orthorhombic Zr2Ti3VO2 (Imm2) by DFT (r2SCAN) → longest distance from Zr to its first shell of neighbours 2.316 Å
Ag2CdSnS4 (I-42m) by DFT (LDA) (remark: doubtful: the gap is so narrow that the bands may be crossed or inverted) → computed smallest direct gap 0.042 eV
hexagonal ZnS (zinc(II) sulfide) (P6_3mc), under 10 GPa by sX-LDA → computed band gap 3.6 eV; vs experiment: ZnS (phase not stated) at ambient pressure: band gap 3.7 eV (bulk)
trigonal ZrVNbN3 (P3m1) by hybrid DFT (HSE06) → density of states within about 0.2 eV of the Fermi level 0.424 states/eV per atom, shear modulus (Hill average) 138.4 GPa, Young's modulus (Hill average) 361.4 GPa, elastic constant C11 458.5 GPa, elastic constant C12 215.4 GPa, elastic constant C13 243.4 GPa
trigonal TiCuAl4 (P3m1) by PET-OMAD-S (machine-learned potential) → lowest optical phonon at the zone centre (negative if imaginary) 70.61 cm⁻¹
tetragonal BaPt2B2C (I4/mmm) by PET-OMat-S (machine-learned potential) → elastic constant C44 61.12 GPa, Poisson's ratio (Hill average) 0.354, longitudinal speed of sound in a polycrystal 4.590 km/s, transverse speed of sound in a polycrystal 2.182 km/s, elastic Debye temperature 300.4 K
Mo4IrPt3 (Amm2) by vdW-DF-cx → density of states within about 0.2 eV of the Fermi level 0.617 states/eV per atom
cubic perovskite AgZnF3 by DFT (r2SCAN) → formation energy -2.0 eV per atom
cubic ZrAuIn (F-43m), (111) plane strained biaxially by -0.75% by vdW-DF3-opt2 → energy relative to the unstrained cell 1.758 meV/atom, mean in-plane stress, positive in tension -1.609 GPa
tetragonal CaAl2S4 (calcium thioaluminate) (I422) by DFT-PBEsol → static dielectric constant 12
rhombohedral HgSbP (R3m), lattice fixed to that of HgAsP by DFT-PBEsol (remark: doubtful) → mean distance to the nearest neighbour 2.756 Å
SC16 GaAs (Pa-3) by DFT (LDA) → lowest optical phonon at the zone centre (negative if imaginary) 61.00 cm⁻¹
K4Na2AsP (P-6m2) by SevenNet-l3i5 (machine-learned potential) → bulk modulus 18 GPa
orthorhombic Be2PN3 (Cmc2_1) by DFT (r2SCAN) → lattice constant a 8.432 Å, lattice constant b 4.873 Å, lattice constant c 4.561 Å, density 3.225 g/cm³, mean distance to the nearest neighbour 1.658 Å; vs experiment: a = 8.461, b = 4.878, c = 4.569 Å (powder X-ray diffraction, on the paper's own axes)
rhombohedral CdHg6Se7 (R3m) by DFT-PBEsol → volume 29 Å³ per atom
orthorhombic LaCo2Si2 (Fmmm) by HSE12s+SOC → volume 16 Å³ per atom; vs experiment: LaCo2Si2 (I4/mmm): volume 16.27 Å³/atom (diffraction)